Calculations on monoclinic Ni3P2Cl2 (C2/m, #12) with GGA-PBE yield a cell volume per atom of 15.3 Å³/atom.
With PET-OMAD-S (machine-learned potential), we obtain for In5P3Sb2 (R3m) a cell volume per atom of 28.8 Å³/atom.
Calculations on GeC3 (P-4m2) with PET-OMat-S (machine-learned potential) yield a cell volume per atom of 8.7 Å³/atom.
With MACE-MPA-0 (machine-learned potential), we obtain for monoclinic titanium vanadium oxide TiVO4 (Pc, #7) a cell volume per atom of 10.6 Å³/atom.
With PET-OMat-S (machine-learned potential), we obtain for hexagonal NiCu intermetallic (P-6m2, #187) a cell volume per atom of 11.2 Å³/atom.
With PET-OMAD-S (machine-learned potential), we obtain for AlGa7P2As6 (Cm) a cell volume per atom of 22.1 Å³/atom.
Experiment gives Sn (I41/amd) a volume of 27.05 Å³/atom (diffraction). With GGA-PBE, we obtain for beta-tin a cell volume per atom of 28.3 Å³/atom.
With MACE-MPA-0 (machine-learned potential), we obtain for orthorhombic Ca122 (CaFe2As2) (Fmmm, #69) a cell volume per atom of 16.0 Å³/atom.
With GGA-PBE, we obtain for trigonal Si2Sb3AsO14 (P3, #143) a cell volume per atom of 14.8 Å³/atom.
With GGA-PBEsol, we obtain for monoclinic NiCu6 intermetallic (C2/m, #12) a cell volume per atom of 11.2 Å³/atom.
Calculations on trigonal NiCdZnSn intermetallic (P3m1, #156) with GGA-PBEsol yield a cell volume per atom of 18.6 Å³/atom.
Calculations on HfZrSe4 (C2/m) with PET-OMat-S+D3(BJ) (machine-learned potential) yield a cell volume per atom of 24.3 Å³/atom.
Calculations on tetragonal ordered Mg0.5Zn0.5O (P-4m2, #115) with r²SCAN yield a cell volume per atom of 11.8 Å³/atom.
Calculations on Mn3Ir (P63/mmc) with GGA-PBE yield a cell volume per atom of 11.7 Å³/atom.
With MACE-MPA-0 (machine-learned potential), we obtain for orthorhombic lutetium scandium tantalum oxide LuSc2TaO7 (C222_1, #20) a cell volume per atom of 12.0 Å³/atom.
With GGA-PBEsol, we obtain for tetragonal ordered NaTa0.5Nb0.5O3 (P4/m, #83) a cell volume per atom of 11.9 Å³/atom.
Measurements on ThS2 (Pnma) find a volume of 22.29 Å³/atom (diffraction). Calculations on PbCl2-type thorium disulfide with PET-MAD-S 1.6+D3(BJ) (machine-learned potential) yield a cell volume per atom of 21.9 Å³/atom.
Experiment gives NiFe (P4/mmm) a volume of 11.49 Å³/atom (diffraction). With EAM (force field), we obtain for rhombohedral NiFe intermetallic (R-3m, #166) a cell volume per atom of 10.6 Å³/atom.
Calculations on monoclinic HfWN2O2 (Pc, #7) with GGA-PBEsol yield a cell volume per atom of 10.7 Å³/atom.
With PET-OMat-S (machine-learned potential), we obtain for monoclinic In6As4SbP (Cm, #8) a cell volume per atom of 30.2 Å³/atom.
Calculations on 3R-molybdenum diselenide with PBE+D3(BJ) yield a cell volume per atom of 19.7 Å³/atom.
Calculations on BiAs7 (R3m) with GGA-PBEsol yield a cell volume per atom of 23.3 Å³/atom.
Calculations on orthorhombic Co2CSe (Pmn2_1, #31) with MACE-MPA-0 (machine-learned potential) yield a cell volume per atom of 11.9 Å³/atom.
Calculations on hexagonal TiW2CN2 (P-6m2, #187) with r²SCAN yield a cell volume per atom of 10.1 Å³/atom.